Computed values

* CdI2-type HfSe2: r²SCAN+D3(BJ) calculated Eg^dir 1.789 eV [expt.: smallest direct gap = 2.02 eV (1T, reflectivity)]
* BeSe7Zn6 (space group R3m): r2SCAN meta-GGA mean atomic volume 22.0 Å³ per atom
* Cu6S4Se3TeV2 (space group Cm), -0.5% isotropic strain within the (001) plane: r2SCAN meta-GGA mean atomic volume 20.9 Å³ per atom
* GaNiZr (space group P-62m): WC average DOS within approximately ±0.2 eV of the Fermi level 0.425 states/eV per atom
* Pd7W (space group I4/mmm), at a pressure of 4.5 GPa: DFT (PBEsol) mean atomic volume 14.3 Å³ per atom
* FeCo7 (space group Fm-3m), +1% biaxial strain in the (001) plane: DFT (PBEsol) density ρ 9.202 g/cc, average nearest-neighbour interatomic distance 2.454 Å, minimum first-shell coordination distance d_min of Fe 2.454 Å, longest Fe–X distance (X = first-shell neighbor) 2.481 Å, strain component in the direction normal to (001) -1.241 %
* B3InN3Sb (space group P3m1): r²SCAN+rVV10 mean atomic volume 10.5 Å³ per atom
* Na2H2Te (space group C2/c): PET-OMat-S (machine-learned potential) bulk modulus B0 18 GPa
* Ga4Sc5 (space group C2/m): r²SCAN+SOC formation enthalpy -0.58 eV atom⁻¹
* O9Si4Sn (space group C2): r2SCAN meta-GGA (remark: doubtful) effective mass of electrons 1.44 m_0
* C2H6Zn (space group P21/c), on the lattice of C2H6Hg: r²SCAN+D3(BJ) (remark: doubtful) hole conductivity effective mass (directional harmonic mean) 3.126 m_0
* Cs2H2Te (space group C2/c): r2SCAN meta-GGA effective mass of electrons 0.57 m_0